{"formula": "RuIr", "sg": "P-6m2", "case": "(11-20) surface, 6.8 Å film", "xc": "PET-OMAD-S (machine-learned potential)", "surface energy σ [J m-2]": 3.49}
{"formula": "chalcopyrite silver gallium sulfide", "case": "(1 1 0) surface plane, 8.0 Å film", "xc": "HSE06@PBE", "calculated minimum direct energy gap [eV]": 2.810, "lab value": "bulk AgGaS2 (I-42d): band gap 2.73 eV"}
{"formula": "monoclinic LaYTa2O8", "sg": "P2, monoclinic", "xc": "HSE06@PBE", "calculated widest band gap in the vicinity of the Fermi level [eV]": 5.863, "calculated energy separation between the highest filled and lowest empty states [eV]": 5.863}
{"formula": "cubic Ba2ZrSnO6", "sg": "Fm-3m, cubic", "xc": "DFT-PBE", "E_form [eV/atom]": -2.76}
{"formula": "Si2N2O", "sg": "Cmc21", "case": "(110) surface, 18.8 Å film", "xc": "DFT-PBEsol", "IP [eV]": 6.76}
{"formula": "trigonal Ga4TeSe2S", "sg": "P3m1, trigonal", "case": "phosphorus-for-selenium substitution (PSe) (site 1 of 2), 1 in 8", "xc": "PBEsol+D3(BJ)", "remark": "doubtful", "total spin moment per cell [Bohr magnetons]": 0.331, "highest spin magnetic moment among all atomic sites [Bohr magnetons]": 0.028}
{"formula": "trigonal In2AlAs2Sb", "sg": "P3m1, trigonal", "case": "tin-for-antimony substitution (SnSb), under -1.6% of biaxial strain in the (0001) plane (on the ordered crystal's own axes), 1 in 4", "xc": "DFT (LDA)", "remark": "doubtful: it includes the strain energy of another functional's geometry", "substitutional energy [eV]": 0.41}
{"formula": "2H-WSSe", "sg": "P6_3mc, hexagonal", "xc": "rev-vdW-DF2", "atomic volume [A^3/atom]": 19.2}
{"formula": "orthorhombic PbGeO4", "sg": "Pmn2_1, orthorhombic", "xc": "MACE-MPA-0 (machine-learned potential)", "θD^el [K]": 433.0}
{"formula": "cubic CsKSiF6", "sg": "F-43m, cubic", "xc": "DFT-PBE", "calculated bandgap energy [eV]": 7.18}
{"formula": "monoclinic BiSb3Se2Te4", "sg": "Cm, monoclinic", "case": "(0 1 0) surface plane, 4.2 Å film", "xc": "DFT-PBE", "EA [eV]": 3.51}
{"formula": "hexagonal ZrFe6Si5Ge", "sg": "P-6m2, hexagonal", "xc": "TPSS", "remark": "not the ground state", "magnetic moment [μB per atom]": 0.61}
{"formula": "orthorhombic Cd4S3Te", "sg": "Amm2, orthorhombic", "xc": "DFT-PBE", "E_form [eV/atom]": -0.55}
{"formula": "cubic BaZrO3", "sg": "Pm-3m", "case": "Sr substituting for Ba, 1 in 8", "xc": "rSCAN", "remark": "doubtful: it includes the strain energy of another functional's geometry", "substitutional energy [eV]": 0.15}
{"formula": "Ga3As2Sb", "sg": "Imm2", "xc": "PET-OMat-S+D3(BJ) (machine-learned potential)", "atomic volume [A^3/atom]": 24.8}
{"formula": "RuB2", "sg": "Pmmn", "case": "Ag substituting for Ru, 1 in 16", "xc": "DFT-PBEsol", "average DOS within approximately ±0.4 eV of the Fermi level [states/eV per atom]": 0.280}